Calculated properties

crystal  space group  system  method  remark  calculated band gap [eV]  experiment
FeB-type titanium monosilicide  Pnma  +3.6% equibiaxial strain in (001)  PBE  -  0.0  unstrained TiSi (Pnma): band gap = 0 eV (metallic, no gap)
TlGaSeTe  P3m1  -  HSE06  -  0.0  -
lead zirconium tin oxide (Pb₂ZrSnO₆)  P4/mmm  pressure: 8 GPa  LDA  -  2.4  -
MgCo₆Si₄Ge₂  P3m1  -2% equibiaxial strain in (0001)  r2SCAN  -  0.0  -
brownmillerite Sr₂In₂O₅  -  -  PBEsol  -  1.0  -
CdS  P63mc  started as P63mc  TPSS  -  1.3  CdS (wurtzite, zincblende): band gap = 2.42 eV (300 K, direct)
barium lead zirconium oxide (BaPbZr₂O₆)  P4/mmm  in the BaPbTi₂O₆ lattice  PBE  -  3.7  -
ordered InP₀.₈As₀.₂  Imm2  -  PBE+D3  -  0.2  -
InAlPAs  Pmm2  shear strain of +1.5% between the [100] and [001] directions  PBEsol  -  1.0  -
Cd₂Hg₂S₂TeSe  Pm  -  HSE06  doubtful: the step to a band edge, which was taken from another method's bands, may not hold here  0.0  -
GaAl2As3  Imm2  at 1.5 GPa  HSE06@PBE  -  2.0  -
211 MAX phase Ti₂AlC  -  -  r2SCAN  -  0.0  band gap = 0 eV (MAX phase, a metal, no gap)
tantalum sulfide (Ta₂S₅)  Cmmm  -  vdW-DF  -  0.0  -
PbMg₂SeTe₂  Imm2  -  r2SCAN  -  1.6  -
ordered Hf₀.₂Ti₀.₈Se₂  P-3m1  +1.6% equibiaxial strain in (0001)  r2SCAN  -  0.0  -
intermetallic RhCoCuAl  F-43m  -  PBE  -  0.0  -
ZrSiO4  I41/amd  -  HSE06@PBE  -  6.8  band gap = 6.5 eV (body-centred tetragonal, approximate experimental value)
scandium gallium aluminum sulfide (Sc₂GaAlS₆)  R3  uniaxial strain ε = +2% along [0001]  WC  -  1.5  -
Ag2Ca2SbAs  Pmm2  -  HSE06  -  0.0  -
ordered Cd₀.₅Zn₀.₅Se  P3m1  -  PBE+D3  -  0.7  Cd0.5Zn0.5Se (alloy, F-43m): band gap = 2.1 eV (experimental value quoted from Adachi's 2009 compilation)
lanthanum yttriate (LaYO₃)  P-3m1  +3.6% equibiaxial strain in (0001)  RPBE+SOC  -  3.6  -
Pb₂SnSe₂Te  I4mm  -  PBE0@PBE  -  0.6  -
zirconium(IV) selenide (ZrSe₂)  P4₂/nmc  -  HSE06  -  1.2  ZrSe2 (P-3m1): band gap = 1.2 eV
barium strontium tin oxide (Ba₂SrSn₃O₉)  Pm  in the Ba₂SrTi₃O₉ lattice  HSEsol  -  3.3  -
zinc-blende InP  F-43m  -  B3LYP  -  1.5  band gap = 1.35 eV (cubic (-43m))
IrSi2  Fm-3m  +2.4% uniaxial strain along [001]  PBEsol  -  0.0  -
ordered GaSe₀.₅S₀.₅  P6₃mc  ε = +2% along [1-100], all other strain components zero  HSE06@PBE  -  1.8  -
open-framework elemental silicon (Si24)  -  -  GW (G₀W₀@PBE)  -  1.0  band gap = 1.3 eV (orthorhombic o-Si24 (CAS zeolite type), quasidirect, approximate)
ordered Sc₀.₆In₀.₄N  I4/mmm  -1% equibiaxial strain in (001)  PBE0  -  2.0  -
PtNiGeSi  P2₁/m  ε = +3% along [010], all other strain components zero  PBEsol  -  0.0  -
ordered W₀.₅Mo₀.₅Se₂  P-6m2  (0001)-plane biaxial strain: +2%, cell clamped out of plane  GFN1-xTB (tight binding)  -  0.8  W0.5Mo0.5Se2 (monolayer, P63/mmc): optical gap = 1.57 eV (monolayer, 300 K, photoluminescence)
NiAl  R-3m  -  PBE  -  0.0  NiAl (CsCl structure, Pm-3m): band gap = 0 eV (metallic, no gap)